First-principles data

scheelite-type barium tungstate | optB86b-vdW | formation energy: -2.82 eV/atom [lab value: formation enthalpy -407.7 kcal/mol (298 K)]
pyrochlore Ta$_{2}$Sn$_{2}$O$_{7}$ | B3LYP | volume: 14.0 Å³/atom [lab value: volume 13.04 Å³/atom (diffraction)]
siderite (ferrous carbonate) (space group R-3c), geometry: r2SCAN-rVV10 | HSE (remark: on the structure from r²SCAN+rVV10) | electronic permittivity: 3.25
orthorhombic cesium lead tribromide (space group Pnma) | rVV10 (remark: it relaxed far from the starting structure) | elastic constant C33: 15.7 GPa | elastic constant C44: 5.8 GPa | elastic constant C66: 7.6 GPa
Ca4GdO(BO3)3 (space group Cm) | B3LYP | static dielectric constant: 10.6 [lab value: static permittivity 13.3 (along b, capacitance at 100 kHz)]
WCl6 (space group R-3) | r²SCAN+D3 | formation energy: -1.11 eV/atom [lab value: formation enthalpy -602.5 kJ/mol (298 K)]
titanium aluminum carbide 312 (space group P6$_{3}$/mmc) | HSE06+D3 | elastic constant C33: 370 GPa | elastic constant C44: 158 GPa | elastic constant C66: 175 GPa
CABB double perovskite, geometry: r2SCAN-rVV10 | CAM-B3LYP | theoretical least direct gap: 5.74 eV [lab value: Cs2AgBiBr6 (Fm-3m): smallest direct gap 2.5 eV (film, optical absorption)]
c-boron nitride | BLYP | lattice constant a: 3.647 Å [lab value: a = 3.615 Å (zincblende, 298 K)]
Ti$_{4}$AlN$_{3}$ (space group P6$_{3}$/mmc) | HSEsol | elastic constant C33: 425 GPa | elastic constant C44: 186 GPa | elastic constant C66: 176 GPa
Rh$_{3}$Ce (space group Pm-3m) | revPBE+D3 | volume: 15.9 Å³/atom [lab value: volume 16.28 Å³/atom (diffraction)]
beryllonite (sodium beryllium phosphate) | PBE0 | theoretical band gap: 8.35 eV
benitoite-type TiBaSi$_{3}$O$_{9}$ | GGA-PBEsol | formation energy: -3.02 eV/atom
potassium blue bronze (Mo$_{10}$K$_{3}$O$_{30}$) | SCAN | lattice constant a: 18.374 Å | lattice constant b: 7.521 Å | lattice constant c: 9.951 Å | cell angle β: 118.41 degrees
monoclinic chromium trichloride | r²SCAN | cohesive energy: 3.37 eV per atom [lab value: CrCl3 (phase not stated): cohesive energy 3.19 eV per atom (heats of formation)]
Mg3Sb2 (space group P-3m1), on the r2SCAN+rVV10 structure | G0W0@r²SCAN | theoretical least direct gap: 2.14 eV
NiLuC$_{2}$ (space group Amm2) | r²SCANh | lattice constant a: 3.467 Å | lattice constant b: 4.443 Å | lattice constant c: 5.921 Å [lab value: a = 3.447, b = 4.473, c = 5.979 Å (orthorhombic CeNiC2-type, Amm2 setting, powder XRD, on the paper's own axes)]
zinc aluminate spinel (space group Fd-3m) | r²SCAN | theoretical band gap: 4.73 eV
β-GeS2 (space group P21/c) | HSE06+D3 | theoretical least direct gap: 3.50 eV
MnCu$_{6}$La$_{4}$S$_{10}$ (space group P-1) | r²SCAN+D4 | formation energy: -1.45 eV/atom
C15 Rh$_{2}$Lu | vdW-DF2 | volume: 18.7 Å³/atom [lab value: volume 16.99 Å³/atom (diffraction)]
In$_{2}$BaO$_{4}$ (space group P2$_{1}$/c) | RPBE | formation energy: -1.70 eV/atom
bytízite (Cu$_{3}$SbSe$_{3}$) | revPBE | lattice constant a: 8.164 Å | lattice constant b: 10.719 Å | lattice constant c: 7.043 Å [lab value: a = 7.987, b = 10.614, c = 6.837 Å (diffraction, on the paper's own axes)]
inverse spinel magnesium indium sulfide (space group Imma) | optB88-vdW | formation energy: -0.93 eV/atom